Calculated properties

crystal & symmetry & system & lab value & method & remark & result \\
\hline
AgCl$_{6}$CrTl$_{2}$ & C2/m & - & - & PBEsol & - & lattice constant a 11.96 Å; lattice constant b 6.892 Å; lattice constant c 7.137 Å; density 5.431 g/cm³; mean distance to the nearest neighbour 2.531 Å; β of the conventional cell 125.7 ° \\
HfCo6Si6 & P6/mmm & Fe substituting for Co, 5.56% Fe & - & r2SCAN & doubtful: the cells may differ in a second way, such as a distortion that only some of them made, so their differences needn't come from the stated change & lattice constant a 4.842 Å; lattice constant c 7.496 Å; mean distance from the doped site to its 10 nearest neighbours 2.421 Å; change in volume per atom 0.162 % \\
Ruddlesden-Popper Ba$_{2}$O$_{4}$Zr & I4/mmm & - & a = 4.205, c = 13.587 Å (diffraction) & HSE06 & - & lattice constant a 4.187 Å; lattice constant c 13.42 Å; density 6.068 g/cm³; mean distance to the nearest neighbour 2.249 Å; shortest distance between two atoms 2.093 Å \\
CuScSe$_{2}$ & P2/m & point defect Br$_{Se}$ (next to 2 Cu and 3 Sc), Br doping level: 6.25% & - & PBEsol & - & lattice constant a 6.259 Å; lattice constant b 3.853 Å; lattice constant c 6.623 Å; mean distance from the doped site to its 5 nearest neighbours 2.958 Å; change in volume per atom -0.212 % \\
CaFeMnSi$_{2}$ & I$\bar{4}$m2 & point defect Ge$_{Si}$, Ge doping level: 25% & - & r2SCAN & - & lattice constant a 3.884 Å; lattice constant c 10.69 Å; mean distance from the doped site to its 5 nearest neighbours 2.471 Å; change in volume per atom 1.969 % \\
ordered CdS$_{0.25}$Te$_{0.75}$ & Pmn2$_{1}$ & point defect Zn$_{Cd}$ (site 3 of 3), 1 in every 16 substituted & - & HSE06 & - & lattice constant a 8.985 Å; lattice constant b 7.784 Å; lattice constant c 7.363 Å; mean distance from the doped site to its 4 nearest neighbours 2.621 Å; change in volume per atom -1.292 % \\
pyrochlore O$_{7}$Sc$_{2}$Si$_{2}$ & Fd$\bar{3}$m & point defect La$_{Sc}$, 1 in every 8 substituted & - & r2SCAN & - & lattice constant a 9.401 Å; mean distance from the doped site to its 2 nearest neighbours 2.272 Å; change in volume per atom 3.282 % \\
BBaLiO$_{3}$ & P2$_{1}$/c & point defect Ga$_{B}$, 1 in every 8 substituted & - & HSE06 & - & lattice constant a 6.618 Å; lattice constant b 7.216 Å; lattice constant c 7.407 Å; change in volume per atom 2.643 % \\